First-principles data

| Crystal | Space group | Case | Method | Remark | Energy of formation [eV per atom] | measured |
|---|---|---|---|---|---|---|
| Al₂Ga₂GeO₈ | C2/m | - | LDA | doubtful: it includes the strain energy of another functional's geometry | -2.6 | - |
| WMo3O12 | Amm2 | - | PBE | doubtful: it includes the strain energy of another functional's geometry | -1.9 | - |
| AlIn₂Cu₃O₆ | C2/m | - | PBEsol | - | -1.5 | - |
| ZrNb3Si2C6 | P3m1 | - | PBE | - | 0.0 | - |
| PtZrGe₂ | Pmn2₁ | - | PET-OMat-S (machine-learned potential) | - | -0.6 | - |
| Y₃LiS₃TeSe | P6̄ | - | PBEsol | - | -1.4 | - |
| RuFeBiTiO₆ | R3 | - | r2SCAN | doubtful: it includes the strain energy of another functional's geometry | -1.8 | - |
| ZnZrO3 | R3c | - | MACE-MPA-0+D3(BJ) (machine-learned potential) | - | -2.7 | - |
| Al2GaAs3 | P3m1 | - | PBEsol | - | -0.4 | - |
| NiTiGeSi | Pmn2₁ | - | BLYP | doubtful: it includes the strain energy of another functional's geometry | -0.2 | - |
| ilmenite-type calcium tin oxide | - | - | SevenNet-0 (machine-learned potential) | - | -2.3 | - |
| rocksalt hafnium mononitride | Fm3̄m | - | PBE | doubtful: it includes the strain energy of another functional's geometry | -1.7 | formation enthalpy = -369 kJ/mol (cubic, 298 K) |
| ordered TaPtS₀.₅Se₃.₅ | Pm | - | MACE-MPA-0 (machine-learned potential) | doubtful: it includes the strain energy of another functional's geometry | -0.5 | - |
| CuHfZr | C2/m | - | PBE | doubtful: it includes the strain energy of another functional's geometry | -0.1 | - |
| Mg2Sn5GeO8 | Pm | - | PBE | doubtful: it includes the strain energy of another functional's geometry | -1.5 | - |
| Bi3SbSe3Te3 | Pm | sheet, 1 layer | PET-MAD-S 1.6+D3(BJ) (machine-learned potential) | - | -0.2 | - |
| AgCuS2 | P21/c | - | PBE | - | -0.1 | - |
| ordered Mg₀.₂Zn₀.₆Cd₀.₂O | Cm | - | PBEsol | - | -1.6 | - |
| LiAg2Cu2Cl5 | Cm | - | PBE | - | -0.8 | - |
| B2 RuTi | Pm-3m | - | PBEsol | doubtful: it includes the strain energy of another functional's geometry | -0.7 | formation enthalpy = -154 kJ/mol (by calorimetry) |
| PdPt3Ge2Si2 | Pm | - | r2SCAN | doubtful: it includes the strain energy of another functional's geometry | -0.6 | - |
| Sr₂CN₂Cl₂ | C2/m | - | revPBE+D3(BJ) | doubtful: it includes the strain energy of another functional's geometry | -1.7 | - |
| GaIn₂As₃ | Cc | - | PBEsol | - | -0.2 | - |
| ScYN₂ | Pmmn | - | PET-MAD-S 1.6 (machine-learned potential) | - | -2.1 | - |